DFT results

Ga2Co in P4/mmm was studied in PET-OMat-S (machine-learned potential), where its G_VRH equals 52.73 GPa, its Hill-averaged Young's modulus equals 136.7 GPa, its C11 equals 175.7 GPa, its C12 equals 59.75 GPa, its C13 equals 81.87 GPa and its C33 equals 222.3 GPa.

Within PBE+D3, cubic gallium phosphide is found to have a G_VRH of 49.37 GPa, a Hill-averaged Young's modulus of 123.5 GPa, a C11 of 127.9 GPa, a C12 of 59.72 GPa and a C44 of 63.28 GPa. As measured, GaP (F-43m) has a shear modulus of 56.5 GPa, a Young's modulus of 140 GPa, a C11 of 141 GPa, a C12 of 63 GPa (cubic, single crystal, 298 K) and a C44 of 70.47 GPa (zincblende, single crystal, 300 K, n-type, 1-8e16 cm-3).

Within DFT-PBE, SnTiPb2O6 in P4/mmm is found to have a G_VRH of 81.00 GPa, a Hill-averaged Young's modulus of 205.9 GPa, a C11 of 249.1 GPa, a C12 of 97.19 GPa and a C13 of 98.21 GPa.

Within DFT-PBE, Sn3ScGe4 in Pm-3m is found to have a G_VRH of 11.75 GPa, a Hill-averaged Young's modulus of 33.07 GPa, a C11 of 110.4 GPa, a C12 of 34.06 GPa and a C44 of 3.81 GPa.

HgGa2S4 (mercury thiogallate) in P1 was studied in SevenNet-l3i5 (machine-learned potential), where its G_VRH equals 19.21 GPa, its Hill-averaged Young's modulus equals 49.24 GPa, its Γ-point frequency of the computational cell's topmost phonon branch equals 364.2 cm⁻¹ and its total-energy difference E − E(ordered I-4) equals 36.83 meV/atom.

Within DFT-PBE, tetragonal zirconia is found to have a G_VRH of 49.00 GPa, a Hill-averaged Young's modulus of 132.4 GPa, a C11 of 330.5 GPa, a C12 of 203.8 GPa and a C13 of 40.09 GPa. As measured, it has a Young's modulus of 200 GPa (tetragonal (Y-TZP), ceramic, yttria-stabilised). As measured, ZrO2 (baddeleyite, P21/c) has a shear modulus of 97 GPa.

VNiSi in F-43m was studied in PET-OMat-S (machine-learned potential), where its G_VRH equals 72.45 GPa, its Hill-averaged Young's modulus equals 188.5 GPa, its C11 equals 237.8 GPa, its C12 equals 118.1 GPa and its C44 equals 82.33 GPa.

Within PET-OMAD-S (machine-learned potential), ordered Cd0.8Hg0.2Se0.4Te0.6 in Imm2 is found to have a G_VRH of 13.92 GPa, a Hill-averaged Young's modulus of 37.80 GPa, a Poisson's ratio (Hill) of 0.358, a polycrystalline P-wave velocity of 3.181 km s⁻¹, a transverse sound velocity v_t of the polycrystalline aggregate of 1.495 km s⁻¹ and a Debye temperature from elastic constants of 158.2 K.

H12CuGeN2O6 in P-1 was studied in SevenNet-0+D3(BJ) (machine-learned potential) (remark: doubtful: it relaxed to a cell whose proportions differ from the given one's by over 8%), where its G_VRH equals 23.73 GPa, its Hill-averaged Young's modulus equals 61.21 GPa and its Poisson's ratio (Hill) equals 0.290.

wurtzite mercury selenide was studied in DFT (LDA), where its G_VRH equals 14.56 GPa, its Hill-averaged Young's modulus equals 40.23 GPa, its Poisson's ratio (Hill) equals 0.382, its polycrystalline P-wave velocity equals 3.036 km s⁻¹, its transverse sound velocity v_t of the polycrystalline aggregate equals 1.329 km s⁻¹ and its Debye temperature from elastic constants equals 146.8 K. In experiments on HgSe (F-43m), the shear modulus is 14.8 GPa (isotropic average of measured elastic constants), the Poisson's ratio is 0.361 (isotropic average of measured elastic constants) and the Debye temperature is 151 K.

Within AM05, ordered Ge0.5Si0.5O2 in F-43m is found to have a G_VRH of 36.90 GPa, a Hill-averaged Young's modulus of 100.6 GPa, a C11 of 147.8 GPa, a C12 of 109.8 GPa and a C44 of 57.49 GPa.

PbLiH3 in Pm-3m (cell parameters taken from LiBaH3) was studied in DFT (LDA), where its G_VRH equals 24.41 GPa, its Hill-averaged Young's modulus equals 56.97 GPa, its C11 equals 57.58 GPa, its C12 equals 13.98 GPa, its C44 equals 26.32 GPa and its Poisson's ratio (Hill) equals 0.167.

InBNSb in P3m1 was studied in SevenNet-0 (machine-learned potential) (remark: doubtful: it relaxed to a cell whose proportions differ from the given one's by over 8%), where its G_VRH equals 18.63 GPa, its Hill-averaged Young's modulus equals 50.83 GPa, its C11 equals 84.22 GPa, its C12 equals 53.03 GPa, its C13 equals 42.56 GPa and its C33 equals 120.6 GPa.

Within PET-OMat-S (machine-learned potential), Pd2TaScSi2 in R3m is found to have a G_VRH of 48.42 GPa, a Hill-averaged Young's modulus of 130.3 GPa, a C11 of 218.2 GPa, a C12 of 109.5 GPa, a C13 of 95.52 GPa and a C33 of 224.0 GPa.

Within PET-OMAD-S (machine-learned potential), Ag in Fm-3m is found to have a G_VRH of 40.63 GPa, a Hill-averaged Young's modulus of 108.8 GPa, a C11 of 148.2 GPa, a C12 of 94.61 GPa, a C44 of 53.71 GPa and a Poisson's ratio (Hill) of 0.339. Experimentally, it has a shear modulus of 27 GPa (approximate), a Young's modulus of 76 GPa (fcc, annealed), a C11 of 124 GPa (single crystal, 300 K), a C12 of 93.4 GPa (A1, single crystal, 298 K, adiabatic), a C44 of 46.12 GPa (fcc, single crystal, 300 K) and a Poisson's ratio of 0.367 (isotropic).

NiMoTi2Si4 in Pm was studied in MACE-MPA-0 (machine-learned potential), where its G_VRH equals 67.01 GPa and its Hill-averaged Young's modulus equals 173.2 GPa.